The W_Mo^{×} defect (site 1 of 2) in Mo2S5Se3W2 (space group P3m1) (36-atom supercell, referenced to the pure elements) was studied in PET-OMat-S+D3(BJ) (machine-learned potential), where its ΔEf equals 0.2 eV.

Measurements on BiLuNi (F-43m) find a = 6.335 Å (polycrystal, powder X-ray diffraction). Within DFT-PBEsol, half-Heusler BiLuNi is found to have a lattice parameter along the a axis of 6.304 Å.

The V_Ge^{×} defect in B20 CoGe (space group P2_13) (periodic cell with 32 atoms) was studied in mBJ, where its total spin magnetic moment of the cell equals 12.01 Bohr magnetons and its highest spin magnetic moment among all atomic sites equals 1.077 Bohr magnetons.

MgZn3O4 (space group Cm) was studied in DFT-PBEsol, where its shortest nearest-neighbor distance equals 1.960 Å.

Experimentally, Nb2O5 (phase not stated) has an ionisation energy of 7.79 eV. Within HSE06@PBE, R-Nb2O5(100) surface (d_slab = 19.3 Å) is found to have a VBM depth below vacuum of 7.0 eV.

A 2D slab of CO2Ti2 (space group I-4m2) (number of layers: 3) was studied in PBE+D3(BJ), where its conduction-band effective mass equals 0.47 mₑ.

As measured, NaCl (Fm-3m) has an electron affinity of 0.5 eV (single crystal, from Ag vacuum threshold minus Ag contact barrier, internal photoemission threshold). Within PBE+D3, the (110) surface of rock-salt NaCl (space group Fm-3m) (7.9 Å film) is found to have a conduction band minimum below the vacuum level of 2.0 eV.

A slab cut parallel to the (11-20) plane of AuPdSn2 (~8 Å thick, outermost Sn replaced by In) was studied in DFT-PBE, where its workfunction equals 4.2 eV.

The (100) surface of InGaN2 (space group Pmn21) (10.2 Å film) was studied in DFT-PBEsol, where its VBM depth below vacuum equals 5.5 eV.

Within PBE+D3(BJ), a 2D slab of SeTeZr (space group P3m1) (1-layer-thick film) is found to have a mean nearest-neighbor separation of 2.755 Å, a vertical distance between the top and bottom atoms of 3.411 Å and a lattice parameter along the a axis of 3.827 Å.

Within MACE-MPA-0+D3(BJ) (machine-learned potential), the Hg_Al defect (next to 1 As and 3 P) in ordered AlP0.75As0.25 (space group Amm2) (1/16 substitution) is found to have an energy of substitution of 1.9 eV.

NiSi(010) surface (space group Pmmn) (d_slab = 8.1 Å) was studied in DFT-PBEsol, where its D(E) averaged from about 0.2 eV below to about 0.2 eV above EF equals 0.307 states/eV per atom.